Calculated properties

Task: estimate the DFT-PBEsol result for AuI₆Rb₂Sb (space group P4/mmm, tetragonal).
Answer: formation energy per atom -0.88 eV/atom

Task: estimate the PBE+D3(BJ) result for Se (space group P3₁21, trigonal) ((0001) biaxial strain, ε_∥ = +1.5%, ε_⊥ = 0).
Answer: m_e* 0.11 m_e

Q: What does PET-OMAD-S (machine-learned potential) give for NbP (space group P6̄m2, hexagonal) (remark: without LO-TO splitting)?
A: The maximum zone-center phonon frequency (no LO-TO splitting) is 364 cm⁻¹.
In the lab, NbP (non-centrosymmetric body-centred tetragonal (NbAs type), I41md) shows a highest zone-centre phonon of 389.2 cm⁻¹ (single crystal, 300 K, polarized micro-Raman).

Task: estimate the DFT-PBEsol result for Ge₂Pb₅Si₅ (space group Pmm2, orthorhombic).
Answer: volume per atom 28.2 Å^3/atom

Task: estimate the WC result for Pt₃Si₄Ti (space group Pm, monoclinic) (-0.75% (001) biaxial strain) (remark: doubtful: the average over energy may be far from the value at the Fermi level itself, and can even change the other way).
Answer: DOS near E_F (about ±0.2 eV) 0.561 states/eV per atom

Q: What does HSEsol give for perovskite-type NbO₃Rb (space group Amm2, orthorhombic)?
A: The calculated E_g^dir is 4.361 eV.

Task: estimate the PET-OMat-S (machine-learned potential) result for S₈Sn₃V (space group R3̄m, rhombohedral).
Answer: elastic constant C44 24.48 GPa, Poisson's ratio (Hill) 0.241, aggregate compressional wave velocity V_P 4.176 km s⁻¹, transverse sound velocity v_t of the polycrystalline aggregate 2.440 km s⁻¹ and Debye temperature (elastic) 281.8 K

Task: estimate the DFT-PBE result for Cu₃Ni₃Sn₂ (space group R3̄m, rhombohedral) (under 5 GPa pressure).
Answer: volume per atom 13.3 Å^3/atom

Task: estimate the DFT-PBEsol result for TaSi3C4 (space group P3m1).
Answer: DOS near E_F (about ±0.2 eV) 0.357 states/eV per atom

Q: What does DFT-PBEsol give for CoLaMnSi₂ (space group I4̄m2, tetragonal)?
A: The DOS near E_F (about ±0.2 eV) is 0.757 states/eV per atom, the spin polarization around the Fermi energy is -24.13 % and the maximum spin magnetic moment on a single atom is 0.637 Bohr magnetons.

Q: What does DFT-PBE give for cubic double perovskite CrO₆ReSr₂ (-3% (111) biaxial strain) (remark: doubtful)?
A: The DOS near E_F (about ±0.2 eV) is 0.239 states/eV per atom, the spin polarization around the Fermi energy is -99.73 %, the maximum spin magnetic moment on a single atom is 2.267 Bohr magnetons, the strain energy E_s is 22.23 meV atom⁻¹ and the ⟨σ_∥⟩ (tension positive) is -9.804 GPa.

Task: estimate the revPBE result for B₂HgLiSi₂ (space group P3̄m1, trigonal) (under 3 GPa pressure).
Answer: DOS near E_F (about ±0.2 eV) 0.242 states/eV per atom

Q: What does DFT-PBEsol give for Cd5ZnS6 (space group R3) (-1% biaxial strain in the (0001) plane)?
A: The volume per atom is 23.5 Å^3/atom.

Task: estimate the PET-OMat-S (machine-learned potential) result for C₂TiV (space group P4/mmm, tetragonal).
Answer: volume per atom 9.6 Å^3/atom

Task: estimate the DFT-r2SCAN result for O₆RuSr₂Ti (space group P4/mmm, tetragonal).
Answer: volume per atom 12.0 Å^3/atom

Q: What does rev-vdW-DF2 give for rock-salt ClNa?
A: The volume per atom is 22.3 Å^3/atom.
Measurements on ClNa (Fm-3m) find a volume of 22.43 Å³/atom (diffraction).